DFT results

PBE gives TaOsSi in Pnma, no. 62 a volume per atom of 15.0 Å³ per atom.

r2SCAN predicts that Ni3Ga4Ge3 in Im-3m has a volume per atom of 14.9 Å³ per atom.

r2SCAN gives K4CuO2Br2 in Ibam, no. 72 a volume per atom of 26.9 Å³ per atom.

r²SCAN+U gives GaAsO4 in Imma, no. 74 (nonmagnetic calculation) a volume per atom of 10.4 Å³ per atom. In experiments on GaAsO4 (P3121), the volume is 13.63 Å³/atom (293 K, diffraction).

r2SCAN predicts that NiSeS in P213, no. 198 has a volume per atom of 16.8 Å³ per atom.

r2SCAN predicts that SbBO3 in P213, no. 198 has a volume per atom of 24.3 Å³ per atom.

r²SCAN+rVV10 predicts that Pb2GeS4 in P21/c, no. 14 has a volume per atom of 25.0 Å³ per atom. When it is measured, the volume is 25.22 Å³/atom (diffraction).

PBE gives Tb2CH2 in P-3m1, no. 164 a volume per atom of 14.3 Å³ per atom.

r²SCAN+U predicts that MnReF6 in C2/m, no. 12 has a volume per atom of 15.3 Å³ per atom.

r²SCAN+rVV10 predicts that Cs2PdICl5 in I4mm, no. 107 has a volume per atom of 30.1 Å³ per atom.

r²SCAN+rVV10 gives K4Ru2TaNbO12 in P4/mmm a volume per atom of 12.1 Å³ per atom.

r²SCANh predicts that LuCu2ScO4 in P-3m1, no. 164 has a volume per atom of 13.6 Å³ per atom.